compound; symmetry; case; method; remark; result; expt.
GeSi₂N₄; #6; 6 GPa; GFN1-xTB (tight binding); -; average volume per atom 11.4 Å^3/atom; -
Bi₂S₃ (bismuth sulfide); -; sheet; DFT (LDA); -; m_h* (harmonic average over directions) 0.549 m₀; -
ordered In₀.₅Ga₀.₂₅Al₀.₂₅N; #156; +0.5% (112̄0) biaxial strain; GFN1-xTB (tight binding); -; average volume per atom 15.0 Å^3/atom; -
NaCrVO₅; #31; -; PBE+U; -; magnetic moment per atom 0.00 μ_B/atom; -
rock-salt lead selenide; #225; +2% (111) biaxial strain; DFT-PBEsol; -; lowest zone-centre optic mode frequency (negative when imaginary) 40.27 cm⁻¹; -
RuNiCuAl₃; #99; -; PET-OMat-S (machine-learned potential); -; bulk modulus B_0 152 GPa; -
InBSb2; P3m1; -; revPBE; -; "DOS near E_F (about ±0.2 eV) 0.241 states/eV per atom; mean Fermi velocity ⟨v_F⟩ 4.791 10⁵ m/s"; -
ordered Ba₀.₅Ca₀.₅Hf₀.₅Zr₀.₅O₃; #47; -; DFT-PBEsol; -; average volume per atom 14.1 Å^3/atom; -
antiperovskite MnFe₃N; -; -1% axial strain in the [110] direction; DFT-PBEsol; doubtful; DOS near E_F (about ±0.2 eV) 1.284 states/eV per atom; -
W2GeSiO8; Cmm2; -; LAK; doubtful: it includes the strain energy of another functional's geometry; enthalpy of formation -2.07 eV atom⁻¹; -
NaCl-type lithium bromide; -; -; DFT-PBE; without LO-TO splitting; highest-frequency Γ mode without LO–TO splitting 142 cm⁻¹; LiBr (Fm-3m): highest zone-centre phonon 171 cm⁻¹ (film, 295 K, far-infrared transmission minimum)
ordered Cs₀.₇₅Rb₀.₂₅Cl₀.₂₅I₀.₇₅; #166; -; MACE-MPA-0 (machine-learned potential); without LO-TO splitting; highest-frequency Γ mode without LO–TO splitting 81 cm⁻¹; -